DFT results

Formula, Symmetry, Case, Method, Remark, Theoretical smallest direct gap [eV], experiment
LiGaSi, F-43m, -, WC, doubtful: the gap is so narrow that the bands may be crossed or inverted, 1.185, -
half-Heusler PdTiGe, -, -, GW (G0W0@PBE), -, 1.868, -
lithium borocarbide, "P63/mmc, no. 194", 12 GPa, r2SCAN meta-GGA, -, 1.679, -
Rb2NiF6, Fm-3m, -, HSEsol, -, 4.404, -
CdZnTe2, "P-4m2, no. 115", -, HSE06@PBE, -, 1.693, -
3C-SiC, F-43m, -, GW (G0W0@LDA), -, 5.681, "smallest direct gap 6.0 eV (3C, 298 K)"
GaBAs2, "P-4m2, no. 115", -, GW (G0W0@PBE), -, 1.232, -
ZnCa2N2, "I4/mmm, no. 139", 4 GPa, GW (G0W0@PBE), -, 2.024, "ZnCa2N2 (crystalline ZnCa2N2, I4/mmm) at ambient pressure: smallest direct gap 1.9 eV (powder)"
antifluorite Rb2S, Fm-3m, -1.2% biaxial strain in the (110) plane, HSE06 hybrid DFT, -, 3.502, -
cubic zinc(II) selenide, -, uniaxial [001] strain of -0.8%, DFT-LDA, -, 1.094, ZnSe (F-43m): band gap 2.7 eV (p-type)
2H-tin(IV) sulfide, "P-3m1, no. 164", 1.5 GPa, DFT-LDA, -, 1.315, "SnS2 (CdI2 type, P-3m1) at ambient pressure: smallest direct gap 2.88 eV (single crystal, forbidden direct transitions, optical absorption)"
Sn2GeSi, P-4m2, +3% uniaxial strain along [001], B3LYP, -, 0.825, -
B1 lead(II) selenide, -, -, HSE06 hybrid DFT, -, 0.715, "smallest direct gap 0.29 eV (rocksalt, 300 K, direct)"
rock-salt magnesium selenide, "Fm-3m, no. 225", -, DFT (PBEsol), -, 2.512, "MgSe (zinc blende, F-43m): band gap 4.05 eV (300 K)"
Cs2GeH6, "Fm-3m, no. 225", -, r2SCAN meta-GGA, -, 2.369, -
lithium antimonide, "Fm-3m, no. 225", -, DFT-LDA, -, 2.737, "Li3Sb (Fm-3m): smallest direct gap 3.1 eV (film, optical)"